HfTiMoC3 (R-3m) / r2SCAN meta-GGA / volume per atom 10.9 Å3/atom
K2Cu2(SeO3)3 (C2/m) / r²SCAN+U / volume per atom 14.4 Å3/atom
Cd3GeLi2SSe2Te3 (P1) / r²SCAN+rVV10 / volume per atom 27.0 Å3/atom
SbTe4Y (Pm) / optB86b-vdW / volume per atom 31.5 Å3/atom
cobalt aluminum germanide Co2AlGe2 (P-3m1) / r²SCAN+rVV10 / volume per atom 13.0 Å3/atom
CuPb3SbSe5 (P3m1) / HSE06 hybrid DFT / volume per atom 27.0 Å3/atom
SnGeSe2 (R3m) / HSE06 hybrid DFT / volume per atom 25.6 Å3/atom
nickel titanium oxide Ni5Ti3O12 (R3) / r²SCAN+U / volume per atom 9.9 Å3/atom
YInRh2O6 (Pmc21) / revTPSS / volume per atom 11.2 Å3/atom
CrBO3 (R-3c) / r²SCAN+U / volume per atom 8.7 Å3/atom; vs expt.: volume 8.59 Å³/atom (diffraction)
HgO5Si2 (Pbcn) / r²SCAN0 / volume per atom 14.6 Å3/atom
lithium gallium oxide LiGaO2 (Cm) / HSE06 hybrid DFT / volume per atom 10.7 Å3/atom; vs expt.: LiGaO2 (Pna21): volume 10.75 Å³/atom (diffraction)
lead tin sulfide PbSn2S6 (P-31m) / HSE06+D3 / volume per atom 22.2 Å3/atom
intermetallic Pd2AgZn (P4/mmm) / r2SCAN meta-GGA / volume per atom 15.0 Å3/atom
KSbO2 (C2/c) / r²SCAN+rVV10 / volume per atom 18.1 Å3/atom
Cs3CuZnTe2I2 (I-4m2) / r2SCAN meta-GGA / volume per atom 37.9 Å3/atom